Computed values

MgIn3 (Pm-3m, cubic); LDA; volume: 23 Å³/atom
cubic PbTiO3 (Pm-3m); PBE; volume: 12 Å³/atom; vs measured: PbTiO3 (P4mm): volume = 12.66 Å³/atom (90 K, diffraction)
B-Ta2O5 (C2/c); SevenNet-0 (machine-learned potential); volume: 12 Å³/atom; vs measured: Ta2O5 (Pmmm): volume = 12.73 Å³/atom (diffraction)
Sc3AlN4 (R-3m, rhombohedral), -1.6% [0001] uniaxial strain; PET-MAD-S 1.6+D3(BJ) (machine-learned potential); volume: 10 Å³/atom